First-principles data

DFT-HSE06 run on MgPb2ZnSe4 (space group P-42m) finished: calculated E_g^dir = 1.767 eV, m_h* (harmonic average over directions) = 0.469 m_e
LDA+SOC run on FrNa2AsS4 (space group I-42m), +2.25% biaxial strain in the (100) plane finished: calculated E_g^dir = 2.058 eV
evGW0@r²SCAN run on InAlBP3 (space group Cm), on the lattice of InAlBAs3 finished: calculated E_g^dir = 1.751 eV
DFT-HSE06 run on CaBi2O6 (space group P-31m), (0001) biaxial strain, ε_∥ = +1%, ε_⊥ = 0 finished: calculated E_g^dir = 2.884 eV, strain energy = 2.802 meV/atom, average in-plane stress (tensile positive) = 2.993 GPa
DSH run on MgAl2O4 spinel, -1% (110) biaxial strain finished: calculated E_g^dir = 9.128 eV
HSEsol run on CaPbSe2 (space group P4/mmm), on the lattice of SrPbSe2 finished: calculated E_g^dir = 1.234 eV
DFT-r2SCAN run on Mg2Zn3STe4 (space group R3m) finished: calculated E_g^dir = 1.143 eV
DFT-r2SCAN run on Mg2Hg2Se3Te (space group P3m1) finished: calculated E_g^dir = 0.399 eV
DFT-HSE06 run on V2MoO8 (space group Cmm2), +2% [001] uniaxial strain (remark: doubtful: it relaxed to a cell whose proportions differ from the given one's by over 8%) finished: calculated E_g^dir = 3.130 eV, strain energy = 0.113 meV/atom, σ (uniaxial, tension positive) = 0.079 GPa
DD-r²SCANH run on wurtzite MgSe (space group P63mc), +2.4% (11-20) biaxial strain finished: calculated E_g^dir = 4.261 eV; vs measured: unstrained MgSe (zinc blende, F-43m): band gap 4.05 eV (300 K)
M05-2X run on kesterite CuAgZnSnS4 finished: calculated E_g^dir = 3.715 eV; vs measured: CuAgZnSnS4 (I-4): band gap 1.57 eV (film, reflectance)
DFT-r2SCAN run on YScCu2O4 (space group P-3m1) finished: calculated E_g^dir = 2.698 eV